Within r2SCAN meta-GGA, Sr2NiIrO6 [Fm-3m] is found to have a largest atomic moment of 1.71 μB, a magnetisation of 0.00 T and a lead of parallel spins over the best other order of -1 meV per magnetic atom. Within r2SCAN+rVV10, VOF2·H2O [Pc] is found to have a largest atomic moment of 0.71 μB, a magnetisation of 0.00 T and a lead of parallel spins over the best other order of -5 meV per magnetic atom. Ca$_2$MnAsCl$_3$ [P4/mmm, No. 123] was studied in DFT (PBE), where its largest atomic moment equals 4.31 μB, its magnetisation equals 0.00 T and its lead of parallel spins over the best other order equals -73 meV per magnetic atom. CrVO$_3$ [R3c, No. 161] was studied in r2SCAN+rVV10, where its largest atomic moment equals 2.29 μB. MnRhH2 [P4/mmm] was studied in r2SCAN meta-GGA, where its largest atomic moment equals 3.96 μB, its magnetisation equals 0.00 T, its size of the spin polarisation at Fermi level equals 0.0 % and its lead of parallel spins over the best other order equals -138 meV per magnetic atom. Within r2SCAN+rVV10, V$_2$F$_5$ [C2/c, No. 15] is found to have a largest atomic moment of 2.08 μB, a magnetisation of 0.68 T and a lead of parallel spins over the best other order of 4 meV per magnetic atom. RbGd$_2$GaS$_5$ [I4/mcm, No. 140] was studied in r2SCAN+rVV10, where its largest atomic moment equals 6.97 μB, its magnetisation equals 0.00 T and its lead of parallel spins over the best other order equals -2 meV per magnetic atom. Within r2SCAN meta-GGA, Fe$_2$Hg$_3$Se$_2$ [I4/mmm, No. 139] is found to have a largest atomic moment of 3.05 μB, a magnetisation of 0.00 T and a lead of parallel spins over the best other order of -280 meV per magnetic atom. FeO [Cccm] was studied in r2SCAN+U, where its largest atomic moment equals 3.46 μB, its magnetisation equals 0.00 T and its lead of parallel spins over the best other order equals -111 meV per magnetic atom. As measured, FeO (Fm-3m) has an ordered moment of 4.03 μB (for Fe, for the composition Fe₀.₉₉O, at 8 K, by neutron diffraction, on a powder). MoReCl$_7$ [P2$_1$/c, No. 14] was studied in r2SCAN+U+rVV10, where its largest atomic moment equals 2.19 μB and its magnetisation equals 0.32 T. NbMn$_3$B$_4$ [Pm, No. 6] was studied in r2SCAN meta-GGA, where its largest atomic moment equals 2.67 μB, its magnetisation equals 1.13 T, its size of the spin polarisation at Fermi level equals 3 % and its lead of parallel spins over the best other order equals 29.9 meV per magnetic atom. Within r2SCAN+U, NiInF$_4$ [Amm2, No. 38] is found to have a largest atomic moment of 1.74 μB, a magnetisation of 0.00 T and a lead of parallel spins over the best other order of -29 meV per magnetic atom.